First-principles data

B1 neodymium monophosphide; DFT-r2SCAN; average volume per atom 25.8 Å3/atom [measured: volume = 24.72 Å³/atom (diffraction)]
CuYAsI (P-3m1); DFT-HSE06; average volume per atom 27.5 Å3/atom
Ga2SiF6 (Fm-3m); HSE06+D3; average volume per atom 14.7 Å3/atom
MoCrMgO4 (Imm2); DFT-HSE06; average volume per atom 10.9 Å3/atom
CaZnGeO4 (I-4); DFT-r2SCAN; average volume per atom 13.1 Å3/atom
Rh5ScGe3 (P63/m); DFT-r2SCAN; average volume per atom 15.3 Å3/atom
CdLuCI (P-3m1); r2SCAN+D4; average volume per atom 21.9 Å3/atom
B2SeS (P63mc); DFT-r2SCAN; average volume per atom 15.9 Å3/atom
sodium hexafluorohafnate(IV) (P-3m1); DFT-r2SCAN; average volume per atom 14.3 Å3/atom
MoNbAgO6 (P21); DFT-r2SCAN; average volume per atom 12.8 Å3/atom
ScHgKSe3 (Cmcm); r2SCAN+rVV10; average volume per atom 26.3 Å3/atom
Ca2PdSiC6 (P-6m2); DFT-PBEsol; average volume per atom 13.4 Å3/atom
caesium auride (Pnma); r2SCAN+rVV10; average volume per atom 38.1 Å3/atom [measured: CsAu (Pm-3m): volume = 38.71 Å³/atom (diffraction)]
TiNbIn (I4mm); r2SCAN+rVV10; average volume per atom 18.7 Å3/atom
zinc-blende GaAs (F-43m); DFT-HSE06; average volume per atom 22.9 Å3/atom [measured: volume = 22.59 Å³/atom (diffraction)]
scandium sesquiselenide (R-3m); DFT-r2SCAN; average volume per atom 25.0 Å3/atom
lithium chromite (Fd-3m); DFT-r2SCAN; average volume per atom 8.6 Å3/atom [measured: LiCrO2 (R-3m): volume = 8.76 Å³/atom (diffraction)]
Cr3AlSi5 (C2); DFT-r2SCAN; average volume per atom 11.9 Å3/atom
CePdBi (F-43m); r2SCAN+rVV10; average volume per atom 26.5 Å3/atom
delafossite copper indium oxide; DFT-r2SCAN; average volume per atom 13.7 Å3/atom [measured: volume = 13.60 Å³/atom (diffraction)]
Al2Be2S5 (C2); DFT-PBEsol; average volume per atom 17.9 Å3/atom
B2 ScCd (Pm-3m); DFT-r2SCAN; average volume per atom 21.8 Å3/atom
A15 Nb3Ge (Pm-3n); DFT-r2SCAN; average volume per atom 17.0 Å3/atom [measured: volume = 17.25 Å³/atom (diffraction)]
InLiGeTe4 (I-4); r2SCAN+rVV10; average volume per atom 33.7 Å3/atom
WZnMg2N4 (Pmn21); DFT-PBEsol; average volume per atom 12.6 Å3/atom
AlNiSi2 (R-3m); r2SCAN+rVV10; average volume per atom 15.1 Å3/atom
TcAs (Pnma); DFT-r2SCAN; average volume per atom 15.3 Å3/atom
Hf2LaKO6 (R3); DFT-r2SCAN; average volume per atom 13.8 Å3/atom
AlCdSbTe (Cc); r2SCAN+rVV10; average volume per atom 31.7 Å3/atom
chromium monoselenide (P42/mmc); r2SCAN+rVV10; average volume per atom 23.5 Å3/atom [measured: CrSe (P63/mmc): volume = 17.97 Å³/atom (diffraction)]
BaPt2Cd2 (I4/mmm); r2SCAN+rVV10; average volume per atom 23.4 Å3/atom
CoMgH2 (P4/mmm); DFT-r2SCAN; average volume per atom 8.3 Å3/atom